Computed values

DFT (r2SCAN) predicts that monoclinic ordered Mg₀.₅Zn₀.₅O (C2/m, no. 12) (+3% uniaxial strain parallel to [010]) has a volume of 9.7 Å³/atom.
MACE-MPA-0 (machine-learned potential) predicts that tetragonal CuLaPS (P4/nmm, no. 129) has a formation energy of -1.07 eV/atom.
DFT (PBEsol) gives hexagonal ordered CuIn₀.₅Al₀.₅O₂ (P-6m2, no. 187) (pressure: 4 GPa) (remark: doubtful: the differences between the cells may be largely numerical noise or rounding) an electron effective mass of 0.65 m_e.
hybrid DFT (HSE06) gives 2H delafossite CuYO₂ (pressure: 9 GPa) a calculated smallest direct gap of 4.276 eV.
DFT (PBEsol) gives orthorhombic InTlAsBr (Fmmm, no. 69) (-1% equibiaxial strain in (100)) a volume of 27.4 Å³/atom.
revPBE gives orthorhombic WTaO₄ (Cmmm, no. 65) a formation energy of -2.14 eV/atom.
GFN1-xTB (tight binding) predicts that Sn2GeSi (Pm) (+3.6% shear strain between [010] and [100]) has an energy relative to the unstrained cell of -0.696 meV/atom and a shear stress of 0.514 GPa.
DFT (r2SCAN) predicts that monoclinic ordered KSn₀.₅Ge₀.₅I₃ (Pm, no. 6) has a mean distance from the I site to its first shell of neighbours of 2.852 Å.
DFT (PBE) gives Pb2STe (Pm) an electron effective mass of 0.71 m_e.
DFT (PBEsol) gives monoclinic NaOH (P21/m) a shortest distance from H to its first shell of neighbours of 0.978 Å and a longest distance from H to its first shell of neighbours of 0.978 Å.
DFT (PBE) predicts that rhombohedral K₂Br₃ (R-3c, no. 167) (pressure: 6 GPa) has a calculated band gap of 0.00 eV.
DFT (PBE) gives Cd2SnGeO6 (R3) a hole mass (harmonic mean over directions) of 2.030 m_e.
PBE+D3(BJ) gives rhombohedral ordered In₀.₈Ga₀.₂P₀.₄Sb₀.₆ (R3m, no. 160) (remark: doubtful) an elastic Debye temperature of 202.9 K.
DFT (PBEsol) predicts that antiperovskite InLu₃N has a density of 11.03 g/cm³, a mean distance to the nearest neighbour of 2.500 Å, a lattice constant a of 4.617 Å and a mean distance from the Lu site to its 2 nearest neighbours of 2.308 Å. Measurements on InLu3N (Pm-3m) find a = 4.672 Å (cubic).
DFT (PBE) gives monoclinic ordered Hf₀.₅Ti₀.₅VO₄ (P2, no. 3) (-1.6% equibiaxial strain in (001)) (remark: doubtful) an energy relative to the unstrained cell of 5.563 meV/atom.
hybrid DFT (HSE06) predicts that trigonal HfSiC₂ (P3m1, no. 156) (lattice parameters set to TiSiC₂ values) has a calculated band gap of 1.82 eV.
DFT (r2SCAN) predicts that 2H-Au (remark: without LO-TO splitting) has a highest zone-center phonon of 137 cm-1.
rSCAN predicts that monoclinic Ti₂NbSi₂Ge (P2/m, no. 10) (+4.5% equibiaxial strain in (001)) has a density of states within about 0.2 eV of the Fermi level of 0.484 states/eV per atom.
PET-OMat-S (machine-learned potential) predicts that trigonal ZnCoO₂ (P3m1, no. 156) (remark: not the ground state) has a bulk modulus of 132 GPa.
DFT (PBEsol) predicts that rhombohedral SnZnAs₂ (R3m, no. 160) (remark: doubtful: it includes the strain energy of another functional's geometry) has an energy relative to the P3m1 structure of -14.19 meV/atom.
DFT (PBE) predicts that cubic Bi₃Na (Pm-3m, no. 221) has a bulk modulus of 41 GPa.
SevenNet-l3i5+D3(BJ) (machine-learned potential) gives beta-Ge₃N₄ (P6₃/m, no. 176) (starting from the P63/m structure) a formation energy of -0.19 eV/atom. Experiment gives Ge3N4 (phase not stated) a formation enthalpy of -65.3 kJ/mol (298 K).
GLLB-SC predicts that Mo4Te3S5 (Cm) (-1% biaxial strain in the (100) plane) has an electron effective mass of 0.57 m_e.
PBE+U predicts that SnZn3Fe8O16 (P-4m2) has a lattice constant a of 6.072 Å and a lattice constant c of 8.628 Å.
DFT (PBE) gives LaIn2BO6 (R32) a lattice constant a of 5.394 Å, a lattice constant c of 15.67 Å, a density of 5.996 g/cm³ and a mean distance to the nearest neighbour of 1.848 Å.
MS2 gives rhombohedral AlGa₂ScO₆ (R3, no. 146) (remark: doubtful: it includes the strain energy of another functional's geometry) a formation energy of -2.59 eV/atom.
GFN1-xTB (tight binding) gives monoclinic ordered Sn₀.₅Si₁.₅GeC (Pm, no. 6) (-0.8% equibiaxial strain in (010)) a calculated band gap of 0.00 eV.
rSCAN gives monoclinic TaHfC₂ (C2/m, no. 12) (ordered C2/m structure) (remark: doubtful: it includes the strain energy of another functional's geometry) an energy relative to the Cm order of 3.424 meV/atom.
DFT (r2SCAN) predicts that hexagonal Zn₂MgO₃ (P6₃mc, no. 186) (pressure: 3 GPa) has a calculated band gap of 1.92 eV. Experimentally, Zn2MgO3 (alloy, P63mc) has a band gap of 3.99 eV (film, optical transmission).
PET-MAD-S 1.6 (machine-learned potential) predicts that monoclinic W₂TaSiGe₅ (Cm, no. 8) has a formation energy of 0.00 eV/atom.
DFT (PBE) predicts that a 2D sheet of PtSnS₄ (biaxial in-plane strain ε = +2%) has an energy relative to the unstrained cell of 8.454 meV/atom and a mean in-plane stress, positive in tension of 1.823 N/m.
DFT (PBEsol) predicts that LaPt5 (P6/mmm) has a lattice constant a of 5.383 Å, a lattice constant c of 4.376 Å, a density of 16.85 g/cm³, a mean distance to the nearest neighbour of 2.754 Å, a shortest distance from Pt to its first shell of neighbours of 2.683 Å and a longest distance from Pt to its first shell of neighbours of 2.691 Å. Measurements on it find a = 5.393, c = 4.381 Å (polycrystal, X-ray diffraction).